DFT results

PtZnO2 (No. 129), 2D form, N = 2 layers by HSE06@PBE → electron affinity 4.56 eV
Na4AgCl5 (No. 71) by PBE0@PBE → computed bandgap 4.98 eV
B2 TiZn (110), t_film = 10.9 Å by GGA-PBE (remark: doubtful: it includes the strain energy of another functional's geometry) → surface energy per unit area 2.16 J m-2
lanthanum yttrium oxide (LaYO3) (No. 164), (11-20) surface plane, t_film = 7.5 Å by LDA → valence band maximum below the vacuum level 4.37 eV
PbCd5Se3S2Te (No. 8) by GGA-PBEsol → direction-averaged hole mass m_h (harmonic mean) 0.649 mₑ, mixing enthalpy with respect to Cm PbCd5Se5Te and Cm PbCd5S5Te 5.881 meV atom⁻¹
RhPt (110) (No. 123), t_film = 9.6 Å by GGA-PBEsol → WF 5.49 eV
V2PAsS6 (No. 8) by LDA (remark: doubtful: it includes the strain energy of another functional's geometry) → formation energy -0.63 eV per atom
HfTiSi2 (P21/m), (010) surface, 5.6 Å film by GGA-PBEsol → WF 4.02 eV
RhCo (11-20) (No. 187), t_film = 6.5 Å by vdW-DF-cx → DOS near E_F (about ±0.2 eV) 1.601 states/eV per atom, spin polarisation near the Fermi level -28.08 %, largest atomic spin magnetic moment 1.926 μ_B
GST124 (GeSb2Te4) (No. 160), 2D form, 1L by LDA (remark: doubtful) → electron affinity 4.35 eV
manganese (Mn) (No. 225), (110) surface plane, t_film = 16.1 Å by GGA-PBE (remark: doubtful) → DOS near E_F (about ±0.2 eV) 1.529 states/eV per atom
vacancy-ordered double perovskite cesium hexabromoplatinate by r2SCAN+D3(BJ)-ATM → computed minimum direct energy gap 1.556 eV [observed: optical gap = 1.88 eV (powder)]
rock-salt CaTe (Fm-3m), neutral Te interstitial, 32-atom cell by HSE06@PBE (remark: doubtful: the step to a band edge, which was taken from another method's bands, may not hold here) → computed maximum bandgap in the neighbourhood of the Fermi energy 2.255 eV, computed gap between the highest occupied and lowest unoccupied levels 2.255 eV [observed: undoped CaTe (Fm-3m): optical gap = 4.1 eV]
Ga3Al2AsSb4 (100) (No. 44), t_film = 4.3 Å by r²SCAN → surface energy per unit area 0.50 J m-2
ordered Ga0.25Al0.75As (No. 6) by GGA-PBEsol → computed bandgap 1.10 eV [observed: Ga0.25Al0.75As (alloy, F-43m): band gap = 2.0 eV (300 K, indirect, Schottky barrier photoresponse)]
2H-silicon carbide, point defect Sb_{Si}, 1 out of 18 by GGA-PBE → computed maximum bandgap in the neighbourhood of the Fermi energy 2.291 eV, computed gap between the highest occupied and lowest unoccupied levels 0.000 eV [observed: undoped SiC (2H, P63mc): band gap = 3.2 eV]
willemite-II Si3N4 (I-43d) by LDA → computed maximum bandgap in the neighbourhood of the Fermi energy 3.923 eV, computed gap between the highest occupied and lowest unoccupied levels 3.923 eV [observed: Si3N4 (amorphous): band gap = 5.0 eV (stoichiometric)]
RbSn3, (0001) film, about 8 Å thick, with Li for the outermost Rb by GGA-PBEsol → WF 3.36 eV
PtAu (11-20) (No. 187), t_film = 7.0 Å by WC → WF 5.19 eV
ordered Ga0.5Al0.5As (No. 10), point defect As_{Ga}[0], relative to the pure elements, supercell of 32 atoms by SevenNet-0 (machine-learned potential) → defect formation energy 0.79 eV
ordered In0.5Al1.5O3 (No. 8) by PBE+D3(BJ) → effective mass of electrons 0.33 mₑ
ordered Hf0.75Zr0.25O2 (No. 25), point defect N_{O} (site 2 of 6), 6.25% N doping by vdW-DF → net magnetic moment of the simulation cell (spin only) 1 μ_B, largest atomic spin magnetic moment 0.620 μ_B
Cu3Au-type MnNi3 (111), t_film = 8.2 Å by GGA-PBE → mean NN distance 2.485 Å, film thickness (nucleus to nucleus) 6.315 Å, shortest interatomic distance 2.478 Å
CsKTeCl6 (No. 216) by PET-OMAD-S+D3(BJ) (machine-learned potential) (remark: doubtful: the cell and its end members may not have kept one structure) → mixing enthalpy with respect to Fm-3m Cs2TeCl6 and Fm-3m K2TeCl6 3.317 meV atom⁻¹
SnSi2O6 (No. 5) by LAK → computed bandgap 3.87 eV
Mg2STe (P3m1) by r²SCAN → static ε_r 7.3
Zn2CdO3 (100) (No. 36), t_film = 15.4 Å by GGA-PBE → mean NN distance 2.000 Å, film thickness (nucleus to nucleus) 13.90 Å, shortest interatomic distance 1.873 Å
tetragonal rutile tin dioxide (110), t_film = 10.1 Å by LDA → surface energy per unit area 1.41 J m-2
CaF2-type cobalt disilicide (111), t_film = 15.3 Å by GGA-PBEsol → surface energy per unit area 1.70 J m-2
InSn (No. 123) by LDA → DOS near E_F (about ±0.2 eV) 0.488 states/eV per atom, avg. Fermi velocity v_F 11.11 10⁵ m/s
AgCuIn4, slab model of the (100) surface, ≈10 Å thick, In → Sn substitution at the outermost In sites by GGA-PBEsol → WF 4.33 eV
CdAl2SO3 (R-3m) by GGA-PBEsol → mixing enthalpy with respect to Fd-3m CdAl2O4 and Fd-3m CdAl2S4 163.0 meV atom⁻¹